Calculated properties

[DFT-HSE06] Ga2Al2PAs3 in P3m1: calculated width of the largest electronic gap close to EF = 1.809 eV, calculated energy separation between the highest filled and lowest empty states = 1.809 eV
[DFT-HSE06] rutile TiO2 in P42/mnm, (001) surface, 5.9 Å film: ionization potential = 7.8 eV [measured: ionisation energy 7.57 eV (single crystal, (001) face, UPS work function plus XPS valence-band edge)]
[PBEsol+U] Pr in P63/mmc, #194: mean atomic volume = 34 Å³/atom [measured: Pr (Fm-3m): volume 34.37 Å³/atom (diffraction)]
[DFT (LDA)] InGaBi2 in P-4m2: average Fermi velocity = 6.701 10⁵ m/s
[PET-OMat-S (machine-learned potential)] Pd2Pt2GeSi3 in Pm, #6: Hill shear modulus = 59.50 GPa, E_VRH = 157.6 GPa, maximum zone-centre phonon frequency ω_max of the modelled cell = 366.8 1/cm, enthalpy of mixing ΔH_mix from the Pm end members Pt4GeSi3 and Pd4GeSi3 = -7.015 meV/atom
[DFT-PBEsol] W2Mo3 in Fmmm, #69, (010) face, slab thickness = 8.9 Å (remark: doubtful): near-Fermi-level density of states (DOS, window half-width ≈ 0.2 eV) = 0.878 states/eV per atom
[DFT-HSE06] CrCl3, 2D sheet: highest spin moment of any atom = 2.989 Bohr magnetons
[DFT-r2SCAN] Ga3Al2PSb2As2 in Cm, #8 (remark: doubtful: it includes the strain energy of another functional's geometry): enthalpy of formation = -0.4 eV/atom
[PET-OMat-S (machine-learned potential)] NaLiGa8 in C2/m, (010) surface, 8.4 Å film: surface energy per unit area = 0.5 J/m2
[DFT-PBE] BaFe2P2O8 in P-1, (100) surface, 12.1 Å film: ionization potential = 4.6 eV
[DFT-PBE] Ga2SeS in R3m, sheet, 3 layers (remark: doubtful): electron affinity χ = 3.5 eV
[HSE06@PBE] tetragonal YOF in P4/nmm, #129: calculated lowest direct bandgap = 6.909 eV [measured: YOF (R-3m): band gap 7.2 eV (powder)]
[DFT-r2SCAN] SmY in P-6m2 (remark: doubtful): near-Fermi-level density of states (DOS, window half-width ≈ 0.4 eV) = 1.674 states/eV per atom, spin polarisation near the Fermi level = 1.10 %
[TASK] Cs2S3 in Cmc21, #36, As_S (7-fold site), As doping level: 16.7%: total spin moment ms of the cell = 1 Bohr magnetons, highest spin moment of any atom = 0.268 Bohr magnetons
[DFT (LDA)] 3R-MoSSe, 2D sheet, 2L (remark: doubtful): ionization potential = 5.8 eV
[DFT-PBE] B11 TiAg in P4/nmm, #129, (100) face, slab thickness = 7.3 Å: near-Fermi-level density of states (DOS, window half-width ≈ 0.2 eV) = 0.990 states/eV per atom